Simulation summary

We ran SevenNet-0 (machine-learned potential) on Mg2Ni3B (R-3m) (remark: without LO-TO splitting) and found that its top zone-centre optical mode is 356 cm^-1.

When sodium telluride (Fm-3m) is calculated with PBEsol (remark: without LO-TO splitting), the top zone-centre optical mode is 157 cm^-1.

We ran PBEsol on NiB (Cmcm) (remark: without LO-TO splitting) and found that its top zone-centre optical mode is 789 cm^-1.

When Pt2Si (I4/mmm) (-3% biaxial strain in the (001) plane) is calculated with PET-MAD-S 1.6 (machine-learned potential) (remark: without LO-TO splitting), the top zone-centre optical mode is 332 cm^-1.

We ran LDA on rutile rhodium dioxide (remark: without LO-TO splitting) and found that its top zone-centre optical mode is 781 cm^-1.

When RhIrAl2 (P4/mmm) is calculated with PBEsol (remark: without LO-TO splitting), the top zone-centre optical mode is 426 cm^-1.

We ran LDA on half-Heusler NbRuSb (F-43m) (remark: without LO-TO splitting) and found that its top zone-centre optical mode is 238 cm^-1.

We ran PBEsol on O3-sodium cobalt oxide (R-3m) (remark: without LO-TO splitting) and found that its top zone-centre optical mode is 577 cm^-1. When NaCoO2 (R-3m) is measured, the highest zone-centre phonon is 586.4 cm⁻¹ (alpha, three-layer hexagonal cell, powder, 300 K, Raman).

We ran MACE-MPA-0 (machine-learned potential) on Pt2CuIn (P4/mmm) (remark: without LO-TO splitting) and found that its top zone-centre optical mode is 177 cm^-1.

We ran PET-OMAD-S (machine-learned potential) on rock-salt lead selenide (remark: without LO-TO splitting) and found that its top zone-centre optical mode is 50 cm^-1. As measured, it has a zone-centre TO phonon of 44 cm⁻¹ (NaCl type, 77 K).

When rock-salt thallium chloride (Fm-3m) is calculated with PBEsol (remark: without LO-TO splitting), the top zone-centre optical mode is 77 cm^-1. As measured, TlCl (Pm-3m) has a zone-centre TO phonon of 63 cm⁻¹ (infrared reflectivity oscillator fit).

We ran PBEsol on NaHg2 (Fd-3m) (keeping the NaAg2 lattice) (remark: without LO-TO splitting) and found that its top zone-centre optical mode is 230 cm^-1.

When TiRuGe (P4/nmm) is calculated with PBEsol (remark: without LO-TO splitting), the top zone-centre optical mode is 270 cm^-1.

We ran PBEsol on disilicon dinitride oxide (Cmc21) (under an applied pressure of 12 GPa) (remark: without LO-TO splitting) and found that its top zone-centre optical mode is 1063 cm^-1.

We ran MEAM (force field) on β-PdCu (ε_biax = +2.4% in the (001) plane) (remark: without LO-TO splitting) and found that its top zone-centre optical mode is 176 cm^-1.

When GaAl3Sb4 (P-4m2) is calculated with PET-OMAD-S (machine-learned potential) (remark: without LO-TO splitting), the top zone-centre optical mode is 337 cm^-1.